Simulation summary

r²SCAN run on SrNp2S5 (No. 14) finished: magnetization M = 0.75 μB/atom
r²SCAN+rVV10 run on Tl2ZnBr3Cl (No. 11) finished: convex hull distance ΔE_hull = 9 meV atom⁻¹, cohesive energy of the solid = 2.81 eV per atom, mass density = 5.75 g cm⁻³, E_form (SOC) = -1.020 eV per atom
r²SCAN run on TiZn3 (No. 194) finished: magnitude of CQ(Zn) = 12.1 MHz, highest Zn NQR frequency = 3.47 MHz
r²SCAN run on HfRhGe (No. 189) (remark: metallic, and in good metals electrons carry most of the heat) finished: bulk/shear modulus ratio = 2.35, compressional wave velocity = 5.01 km/s, transverse acoustic velocity = 2.61 km/s, average sound velocity = 2.92 km/s, Debye characteristic temperature = 343 K, κ_min = 0.89 W/mK; vs observed: Debye temperature = 310 K (single crystal, calorimetric, low-temperature specific heat in 1 T)
r²SCAN+rVV10 run on niobium(IV) telluride (No. 194) finished: largest spin magnetic moment in an atom-centered sphere = 0.54 Bohr magnetons, average spin splitting within 1 eV below the valence band maximum = 0.002 eV, average spin splitting within 1 eV above the conduction band minimum = 0.00 eV, largest transport spin polarization = 0.0 %, energy of the lowest competing magnetic order relative to the lowest altermagnetic order = -0.5 meV per magnetic atom
r²SCAN shifted to the HSE06 gap run on MgZn2Se3 (No. 9) finished: n(0) = 2.33, optical dielectric constant = 5.42, refractive index at 589 nm = 2.46, birefringence in the long-wavelength limit = 0.006, birefringence at 589 nm = 0.010, Abbe number (νd) = 12
r²SCAN+U run on FeRh2IrO8 (No. 65) finished: O 2p orbital occupancy per atom = 4.9, oxygen 2p band centre (filled states only, Fermi level at zero) = -4.39 eV
r²SCAN run on ReOs3 (No. 194) finished: density of states at the Fermi level with spin-orbit coupling = 0.57 per eV per atom
r²SCAN run on YMg14Mn (Amm2) finished: ρλ along the worst axis = 29.1 ×10⁻¹⁶ Ω m², degree of spin polarization of the current = -6 %
r²SCAN run on ZrNiZn (No. 189) finished: elastic modulus c11 = 204 GPa, elastic modulus c12 = 105 GPa, elastic modulus c13 = 129 GPa, elastic modulus c33 = 165 GPa, elastic modulus c44 = 72.9 GPa
r²SCAN run on LaHfZn2 (No. 123) finished: Zn 3d orbital occupancy per atom = 9.9, zinc 3d band centre (filled states only, Fermi level at zero) = -7.30 eV
r²SCAN run on iron tetraboride (No. 58) finished: site-resolved magnetic moment (Fe) = 0.13 Bohr magnetons